DFT results

Crystal	Space group	Case	lab value	Method	Remark	Result
TiPd2NiGe2	P-4m2	-	-	rMS-RPBEl	doubtful: it includes the strain energy of another functional's geometry	ΔEf -0.39 eV atom⁻¹
SrNiRuGe2	I-4m2	+1.6% biaxial strain in (100), no Poisson relaxation	-	SCAN	-	DOS near EF (about ±0.2 eV) 0.331 states/eV per atom
Ag2FeCuAs2O8	P-4	-	-	r2SCAN meta-GGA	-	transverse acoustic velocity vT in polycrystalline form 2.030 km s⁻¹; θD from the mean sound velocity 281.5 K
TaTiNb5Pd	Immm	-1.2% uniaxial strain along [100]	-	DFT (PBEsol)	-	V/N 16.8 Å3/atom
Al4SnSe8	R3m	-	-	PET-MAD-S 1.6 (machine-learned potential)	-	bulk modulus K 58 GPa
ZnN6	C2	-	-	TPSSh	-	absorption edge at α = 10 μm⁻¹ 4.889 eV; optical reflectivity at a wavelength of 589 nm 10.33 %; index of refraction at 589 nm 1.947; absorption index k at 589 nm 0.000; index of refraction at 193 nm 2.537; absorption index k at 193 nm 1.973
MnZnCr3AlSe8	R3m	-	-	vdW-DF2	-	magnetic moment per atom 1.00 μB/atom
orthorhombic tridymite (silica)	C2221	-	SiO2 (amorphous): electron mass 0.5 m_e (film, tunnelling effective mass, thermally grown thin oxide, Fowler-Nordheim tunnelling)	v2-sregTM	-	electron band mass 0.57 m₀
RhCoHgAl	F-43m	-	-	DFT (PBEsol)	-	DOS near EF (about ±0.2 eV) 0.692 states/eV per atom; ⟨vF⟩ 3.143 10⁵ m/s; spin polarization near the Fermi level -29.97 %; Hill shear modulus 41.70 GPa; aggregate Young's modulus Y (VRH) 116.3 GPa; C11 221.0 GPa
Na2FeBr4	Cmmm	UUD spin structure	-	DFT-LDA	doubtful	energy relative to the FM-initialized state 22.20 meV per Fe atom
ordered Zr0.5Ti0.5O2	P-421m	+1% [001] uniaxial strain	unstrained Zr0.5Ti0.5O2 (alloy, Pbcn): band gap 3.65 eV (diffuse reflectance at room temperature)	RS-DDH	-	calculated lowest direct bandgap 3.969 eV
bcc molybdenum	-	-	shear modulus 116 GPa (bcc), Young's modulus 324 GPa (wire), C11 450 GPa (bcc), C12 173 GPa (bcc)	DFT (PBEsol)	-	DOS near EF (about ±0.2 eV) 0.629 states/eV per atom; ⟨vF⟩ 7.960 10⁵ m/s; Hill shear modulus 129.5 GPa; aggregate Young's modulus Y (VRH) 336.2 GPa; C11 492.8 GPa; C12 170.0 GPa